Computed values

Calculations on rhombohedral strontium nitride bromide (Sr2NBr) (space group R-3m) with HSE06@PBE yield a calculated band gap of 3.1 eV.
With LDA, we obtain for rhombohedral sodium azide (NaN3) (space group R-3m) (under an applied pressure of 1.5 GPa) a calculated band gap of 3.8 eV.
Calculations on orthorhombic K2AuP (space group Cmcm) with PBEsol0 yield a calculated band gap of 2.0 eV.
With B3LYP, we obtain for rhombohedral ordered In0.25Al0.75P (space group R3m) a calculated band gap of 2.5 eV.
With GW (G0W0@PBE), we obtain for cubic strontium fluoride (space group Fm-3m) (under an applied pressure of 12 GPa) a calculated band gap of 10.9 eV.
With SCAN, we obtain for rock-salt magnesium selenide a calculated band gap of 2.4 eV. In the lab, MgSe (zinc blende, F-43m) shows a band gap of 4.05 eV (300 K).
With GLLB-SC, we obtain for rutile zinc fluoride (space group P42/mnm) (under an applied pressure of 8 GPa) a calculated band gap of 6.7 eV. In the lab, ZnF2 (P42/mnm) at ambient pressure shows a band gap of 7.0 eV.
With PBE, we obtain for tetragonal niobium phosphide (NbP) (space group I41md) a calculated band gap of 0.0 eV. When it is measured, the band gap is 0 eV (non-centrosymmetric tetragonal, metallic, no gap).
With HSE03, we obtain for trigonal AuGaPAs (space group P3m1) a calculated band gap of 0.0 eV.
Calculations on cubic ordered Mg0.25Zn0.75O (space group Pm-3m) with HSE06@PBE yield a calculated band gap of 3.0 eV. In experiments on Mg0.25Zn0.75O (alloy, P63mc), the band gap is 3.83 eV (film, optical absorption).
With PBE0, we obtain for rock-salt lead telluride a calculated band gap of 1.9 eV. As measured, PbTe (Fm-3m) has a band gap of 0.32 eV (rock salt, 300 K, earlier experiment).
With PBE, we obtain for trigonal ScInAlN3 (space group P3m1) a calculated band gap of 1.7 eV.
With PBE, we obtain for tetragonal TiCu (space group P4/mmm) (lattice parameters set to MoCu values) a calculated band gap of 0.0 eV.
Calculations on orthorhombic ruthenium diselenide (RuSe2) (space group Pnnm) with PBE0 yield a calculated band gap of 2.0 eV. Experiment gives RuSe2 (Pa-3) an optical gap of 1.0 eV (300 K, direct).
Calculations on tetragonal LaSn2Pb (space group P4/mmm) with PBEsol yield a calculated band gap of 0.0 eV.
Calculations on sphalerite zinc selenide (uniaxially strained by -2.4% along [001], zero transverse strain) with HSE06@PBE yield a calculated band gap of 2.4 eV. In the lab, unstrained ZnSe (sphalerite, F-43m) shows a band gap of 2.58 eV (at Γ).